DFT results

Crystal, Space group, Case, Method, Remark, Result, measured
Al2PAs, I-42d, -, GGA-PBEsol, -, density 3.066 g/cm³; mean distance to the nearest neighbour 2.395 Å; lattice constant a 5.575 Å; lattice constant c 11.14 Å; mean distance from the Al site to its 4 nearest neighbours 2.414 Å, -
TaMo3, "P4/mmm, No. 123", -, GGA-PBEsol, -, density 12.27 g/cm³; mean distance to the nearest neighbour 2.731 Å; lattice constant a 3.163 Å; lattice constant c 6.341 Å; mean distance from the Ta site to its 8 nearest neighbours 2.762 Å, -
LiBi, P4/mmm, -, GGA-PBEsol, -, density 7.767 g/cm³; mean distance to the nearest neighbour 3.151 Å; lattice constant a 3.304 Å; lattice constant c 4.228 Å; mean distance from the Li site to its 12 nearest neighbours 3.202 Å, "density = 7.43 g/cm³ (tetragonal, X-ray), a = 4.75 Å (L1_0, face-centred tetragonal cell)"
NbTaW2, "Cmm2, No. 35", -, GGA-PBEsol, -, density 16.13 g/cm³; mean distance to the nearest neighbour 2.728 Å; lattice constant a 3.194 Å; lattice constant b 4.563 Å; lattice constant c 9.064 Å; mean distance from the Nb site to its 14 nearest neighbours 2.987 Å, -
rocksalt CaSe, "Fm-3m, No. 225", +1.2% isotropic strain within the (001) plane, GGA-PBEsol, -, density 3.846 g/cm³; mean distance to the nearest neighbour 2.920 Å; shortest distance from Ca to its first shell of neighbours 2.920 Å; longest distance from Ca to its first shell of neighbours 2.966 Å; strain normal to the (001) plane -0.376 %, unstrained CaSe (Fm-3m): density = 3.82 g/cm³
ScAu2Al, Fm-3m, -, GGA-PBEsol, -, density 11.22 g/cm³; mean distance to the nearest neighbour 2.818 Å; lattice constant a 6.508 Å; mean distance from the Al site to its 8 nearest neighbours 2.818 Å, "a = 6.526 Å (polycrystal, powder X-ray diffraction)"
9R Li, "R-3m, No. 166", -, GGA-PBEsol, -, density 0.571 g/cm³; mean distance to the nearest neighbour 3.048 Å; lattice constant a 3.064 Å; lattice constant c 22.34 Å; shortest distance from Li to another atom 3.048 Å, "a = 3.101, c = 22.765 Å (9-layer polytype, polycrystal, 20 K, neutron powder diffraction by Berliner et al.); Li (Im-3m): density = 0.53 g/cm³"
Sr3NAs, "Pm-3m, No. 221", -, GGA-PBEsol, -, density 4.529 g/cm³; mean distance to the nearest neighbour 2.736 Å; lattice constant a 5.053 Å; mean distance from the As site to its 12 nearest neighbours 3.573 Å, -
MgCd2Se3, "P3m1, No. 156", -, GGA-PBEsol, -, density 4.886 g/cm³; mean distance to the nearest neighbour 2.603 Å; lattice constant a 4.276 Å; lattice constant c 10.43 Å; mean distance from the Se site to its 4 nearest neighbours 2.616 Å, -
Ni3O, P6322, -, GGA-PBEsol, -, density 8.035 g/cm³; mean distance to the nearest neighbour 1.930 Å; lattice constant a 4.685 Å; lattice constant c 4.177 Å; mean distance from the O site to its 6 nearest neighbours 1.930 Å, -
B2 YAu, -, -, GGA-PBEsol, -, density 10.63 g/cm³; mean distance to the nearest neighbour 3.072 Å; lattice constant a 3.547 Å; mean distance from the Au site to its 8 nearest neighbours 3.072 Å, a = 3.559 Å (diffraction)
CaPbTe2, "P4/mmm, No. 123", -, GGA-PBEsol, -, density 6.396 g/cm³; mean distance to the nearest neighbour 3.190 Å; mean distance from Ca to its 6 nearest neighbours 3.195 Å; mean distance from Pb to its 6 nearest neighbours 3.195 Å, -
SnSi3, "P3m1, No. 156", -, GGA-PBEsol, -, density 3.622 g/cm³; mean distance to the nearest neighbour 2.417 Å; lattice constant a 4.014 Å; lattice constant c 6.670 Å; mean distance from the Sn site to its 4 nearest neighbours 2.542 Å, -
B2 PdMg, -, -, GGA-PBEsol, -, density 6.981 g/cm³; mean distance to the nearest neighbour 2.723 Å; lattice constant a 3.145 Å; mean distance from the Mg site to its 8 nearest neighbours 2.723 Å, a = 3.16 Å (diffraction)
LiF, -, uniaxial strain ε = +1% along [001], GGA-PBEsol, -, density 2.667 g/cm³; mean distance to the nearest neighbour 1.998 Å; shortest distance from Li to its first shell of neighbours 1.998 Å; longest distance from Li to its first shell of neighbours 2.023 Å; mean transverse strain -0.258 %, "unstrained LiF (cubic, Fm-3m): density = 2.64 g/cm³ (298 K)"
rocksalt LaS, "Fm-3m, No. 225", -2.4% isotropic strain within the (001) plane, GGA-PBEsol, -, density 6.061 g/cm³; mean distance to the nearest neighbour 2.833 Å; shortest distance from S to its first shell of neighbours 2.833 Å; longest distance from S to its first shell of neighbours 2.917 Å; strain normal to the (001) plane 0.502 %, "unstrained LaS (cubic, Fm-3m): density = 5.75 g/cm³"
TaNbGe, "P3m1, No. 156", -, GGA-PBEsol, -, density 10.81 g/cm³; mean distance to the nearest neighbour 2.622 Å; lattice constant a 3.305 Å; lattice constant c 5.629 Å; mean distance from the Ge site to its 6 nearest neighbours 2.623 Å, -
Li2PtGa, "F-43m, No. 216", -, GGA-PBEsol, -, density 8.613 g/cm³; mean distance to the nearest neighbour 2.594 Å; lattice constant a 5.990 Å; mean distance from the Ga site to its 8 nearest neighbours 2.594 Å, a = 6.069 Å (diffraction)
Sr3La, "Pm-3m, No. 221", -, GGA-PBEsol, -, density 3.589 g/cm³; mean distance to the nearest neighbour 4.036 Å; lattice constant a 5.707 Å; mean distance from Sr to its 12 nearest neighbours 4.036 Å; mean distance from La to its 12 nearest neighbours 4.036 Å, -
InScAl2N4, "I-4, No. 82", -, GGA-PBEsol, -, density 4.494 g/cm³; mean distance to the nearest neighbour 1.958 Å; lattice constant a 4.687 Å; lattice constant c 9.074 Å; mean distance from the Sc site to its 4 nearest neighbours 2.090 Å, -
Pt, -, uniaxial strain ε = +4.5% along [110], GGA-PBEsol, -, density 21.41 g/cm³; mean distance to the nearest neighbour 2.742 Å; shortest distance from Pt to its first shell of neighbours 2.742 Å; longest distance from Pt to its first shell of neighbours 2.895 Å; mean transverse strain -1.870 %, "unstrained Pt (fcc, Fm-3m): density = 21.4 g/cm³ (293 K)"
bcc Ta, -, -, GGA-PBEsol, -, density 17.00 g/cm³; mean distance to the nearest neighbour 2.842 Å; lattice constant a 3.282 Å; mean distance from Ta to its 8 nearest neighbours 2.842 Å, "density = 16.6 g/cm³ (cubic), a = 3.3 Å (bcc, bulk)"
RuIrSi2, "P4/mmm, No. 123", -, r²SCAN, -, density 11.28 g/cm³; mean distance to the nearest neighbour 2.551 Å; lattice constant a 2.992 Å; lattice constant c 5.743 Å; mean distance from the Ir site to its 8 nearest neighbours 2.569 Å, -
Hf2MoTiN4, "I4/mmm, No. 139", -, GGA-PBEsol, -, density 10.95 g/cm³; mean distance to the nearest neighbour 2.165 Å; lattice constant a 4.395 Å; lattice constant c 8.744 Å; mean distance from the Mo site to its 6 nearest neighbours 2.213 Å, -
Zn4Te3Se, "P-43m, No. 215", -, GGA-PBEsol, -, density 5.661 g/cm³; mean distance to the nearest neighbour 2.535 Å; lattice constant a 5.964 Å; mean distance from Se to its 4 nearest neighbours 2.487 Å; mean distance from Te to its 4 nearest neighbours 2.616 Å, -
InAuAgSb, "P3m1, No. 156", -, GGA-PBEsol, -, density 10.01 g/cm³; mean distance to the nearest neighbour 2.793 Å; lattice constant a 4.323 Å; lattice constant c 5.547 Å; mean distance from the Ag site to its 8 nearest neighbours 2.858 Å, -
B1 SrS, -, -0.75% isotropic strain within the (001) plane, GGA-PBEsol, -, density 3.788 g/cm³; mean distance to the nearest neighbour 2.962 Å; shortest distance from Sr to its first shell of neighbours 2.962 Å; longest distance from Sr to its first shell of neighbours 2.991 Å; strain normal to the (001) plane 0.232 %, unstrained SrS (Fm-3m): density = 3.643 g/cm³
TiTaCu2, "Pmmm, No. 47", -, GGA-PBEsol, -, density 10.49 g/cm³; mean distance to the nearest neighbour 2.673 Å; lattice constant a 2.737 Å; lattice constant b 3.822 Å; lattice constant c 5.386 Å; mean distance from the Cu site to its 12 nearest neighbours 2.711 Å, -
Ti3Pt, Pm-3n, -, GGA-PBEsol, -, density 9.125 g/cm³; mean distance to the nearest neighbour 2.562 Å; lattice constant a 4.977 Å; mean distance from the Pt site to its 12 nearest neighbours 2.782 Å, a = 5.034 Å (A15)
BeH2, "P3121, No. 152", -, GGA-PBEsol, -, density 0.842 g/cm³; mean distance to the nearest neighbour 1.430 Å; lattice constant a 4.093 Å; lattice constant c 4.496 Å; mean distance from the H site to its 2 nearest neighbours 1.432 Å, BeH2 (amorphous): density = 0.65 g/cm³ (298 K)
CdZn3S4, "Cm, No. 8", -, GGA-PBEsol, -, density 4.403 g/cm³; mean distance to the nearest neighbour 2.346 Å; lattice constant a 14.36 Å; lattice constant b 3.859 Å; lattice constant c 6.714 Å; β of the conventional cell 117.7 °, -
Cs3Bi, Fm-3m, -, GGA-PBEsol, doubtful, density 5.201 g/cm³, density = 4.92 g/cm³ (β)